First-principles data

Within optB86b-vdW, orthorhombic SmBiW<sub>2</sub>O<sub>9</sub> in Pnma is found to have an average volume per atom of 14.2 Å3/atom. As measured, it has a volume of 14.09 Å³/atom (293 K, diffraction).
Within r²SCAN+D4, orthorhombic manganese metagermanate (MnGeO<sub>3</sub>) in Pbca is found to have a formation energy of -1.94 eV atom⁻¹.
Within vdW-DF3-opt2, cubic europium difluoride (EuF<sub>2</sub>) in Fm-3m (remark: without LO-TO splitting) is found to have a maximum zone-center phonon frequency (no LO-TO splitting) of 281 1/cm.
Within optB88-vdW, chalcopyrite manganese germanium diarsenide is found to have an average volume per atom of 23.5 Å3/atom.
monoclinic Ba<sub>2</sub>V<sub>2</sub>Te<sub>2</sub>O<sub>11</sub> in P2<sub>1</sub>/m was studied in r²SCAN+rVV10, corrected for spin-orbit coupling, where its formation energy equals -2.38 eV atom⁻¹.
Within G0W0 from HSE06, perovskite terbium scandate (single point on the r2SCAN geometry) (remark: 4f levels left out) is found to have a theoretical minimum direct energy gap of 7.64 eV. Experiment gives TbScO3 (Pnma) a band gap of 5.61 eV (film, ellipsometry).
cubic cadmium(II) oxide (CdO) in Fm-3m was studied in revPBE, where its compressional wave velocity v<sub>p</sub> equals 4.72 km/s, its speed of sound (shear) equals 2.33 km/s and its Debye temperature equals 324 K. As measured, it has a Debye temperature of 415 K (cubic).
Ba4B11O20F in Cmc21 was studied in DFT-r2SCAN, where its formation energy equals -2.89 eV atom⁻¹.